First-principles data

* YAl2InO6 (R-3): SevenNet-l3i5 (machine-learned potential) formation energy from the elements -2.6 eV atom⁻¹
* tetragonal BaB2C2 (I4/mcm): r2SCANh calculated Eg (direct) 0.838 eV
* cubic KTaO3, +1.2% uniaxial strain along [001]: DFT (PBEsol) atomic volume 13 Å^3/atom; vs experimental value: unstrained KTaO3 (Pm-3m): volume = 12.69 Å³/atom (298 K, diffraction)
* trigonal MgZn5Te6 (P3m1), +1.6% biaxial strain in the (10-10) plane: DFT (PBEsol) strain energy Es 3.864 meV atom⁻¹, average in-plane stress (tensile positive) 1.327 GPa
* 2H-WSe2 (P63/mmc): BEEF-vdW atomic volume 22 Å^3/atom; vs experimental value: volume = 20.15 Å³/atom (diffraction)
* Ag6InSn (P-6m2): DFT (PBEsol) formation energy from the elements -0.1 eV atom⁻¹
* monoclinic Zn4STe3 (Cm): DFT (r2SCAN) density 5.373 g/cm³, average nearest-neighbor distance 2.491 angstrom, unit-cell parameter a 13.90 angstrom, cell parameter along the b axis 4.206 angstrom, cell parameter along the c axis 7.267 angstrom, lattice angle β of the conventional cell 100.2 deg
* 27R-SiC (R3m), +1.5% uniaxial strain along [1-100]: hybrid DFT (HSE06) (remark: without LO-TO splitting) highest-frequency Γ mode without LO–TO splitting 973 cm⁻¹; vs experimental value: unstrained SiC (3C (zinc blende), F-43m): highest zone-centre phonon = 797.5 cm⁻¹ (292 K, FTIR reflectance)
* SrMgZn2F8 (Cmmm): DFT (PBEsol) average high-frequency dielectric constant 2.328, directionally averaged long-wavelength refractive index 1.526
* monoclinic HfTaPt10 (C2/m), -3% biaxial strain in the (001) plane: r2SCAN+D3(BJ) average DOS within approximately ±0.4 eV of the Fermi level 0.677 states/eV per atom
* hexagonal Zr5VC2N4 (P-6m2): DFT (PBEsol) resistivity ρ at 300 K 35 μΩ cm
* tetragonal YSi2 (I4/mmm): hybrid DFT (HSE06) min. optical phonon freq. at Γ (imag. as negative) 193.2 cm⁻¹
* monoclinic Sr3Al2As3P (C2), +2.4% uniaxial strain along [100], other dimensions held: DFT (PBEsol) min. optical phonon freq. at Γ (imag. as negative) 54.43 cm⁻¹
* cubic ZrNbRu2 (Fm-3m): hybrid DFT (HSE06) calculated band-gap energy 0.0 eV
* MgB2F8 (C2/m): rVV10 atomic volume 12 Å^3/atom
* rhombohedral Zr2CO (R3m): DFT (r2SCAN) density 6.828 g/cm³, average nearest-neighbor distance 2.287 angstrom, unit-cell parameter a 3.225 angstrom, cell parameter along the c axis 17.04 angstrom, ⟨d⟩ from the Zr site to its 6 NNs 2.345 angstrom